Formula; Symmetry; Case; lab value; Method; Remark; Result
CsCl-type LaCd; Pm3̄m, No. 221; -; volume 29.66 Å³/atom (diffraction); SevenNet-0 (machine-learned potential); -; cell volume per atom 31 Å^3/atom
MgZnO₂; R3m, No. 160; 3 GPa; MgZnO2 (alloy, P63mc): band gap 4.5 eV (film); SCAN; -; theoretical direct band gap 2.127 eV
NbW₂MoSe₈; Pmm2, No. 25; under biaxial strain of +0.75% in the (010) plane; -; PBE+D3(BJ); -; "strain energy 1.438 meV atom⁻¹; average in-plane stress (tensile positive) 1.608 GPa"
RbAlBr4; P21/c; -; -; PBEsol; -; mean bond length between the Al site and its 4 nearest neighbours 2.470 Å
PdCo₂Ni; Pmm2, No. 25; -; -; PET-OMat-S (machine-learned potential); -; "modulus of rigidity (Hill average) 75.82 GPa; Young's modulus (Voigt–Reuss–Hill average) 198.8 GPa; polycrystalline Poisson's ratio ν (Hill average) 0.311; vL (polycrystal) 5.333 km/s; polycrystalline transverse sound velocity 2.794 km/s; elastic Debye temperature θD 405.3 K"
Ba₂SrTi₃O₉; Amm2, No. 38; under biaxial strain of -1.5% in the (001) plane, other dimensions fixed; -; PBE; -; electron band mass 0.57 m_0
Ti₂Sn₃O₁₀; Cmmm, No. 65; applied [001]–[010] shear of +1.5%; -; PBE; -; "harmonic mean of the directional hole effective masses 1.764 m_0; strain energy 0.717 meV atom⁻¹; shear stress σs 1.316 GPa"
Cu₂Fe₂AsSb; P4mm, No. 99; -; -; PBE; -; "unit-cell edge length a 3.832 Å; lattice parameter c 6.178 Å; crystallographic density Dx 7.971 g/cm^3; mean nearest-neighbour (NN) spacing 2.571 Å"
C; Fd-3m; +3.6% biaxial strain in the (001) plane; unstrained C (diamond, Fd-3m): highest zone-centre phonon 1332 cm⁻¹ (single crystal, T2g, Raman); PBEsol; without LO-TO splitting; ω_max(Γ) 1252 cm-1
SiGe₇; P3m1, No. 156; -; -; vdW-DF2; -; cell volume per atom 26 Å^3/atom
TiTaRuAl; P4mm; -; -; r2SCAN; -; "density of states within about 0.2 eV of the Fermi energy 1.086 states/eV per atom; average vF 2.588 10⁵ m/s"
CaCdF4; Cmmm; -; -; SevenNet-l3i5 (machine-learned potential); -; formation energy -3.1 eV per atom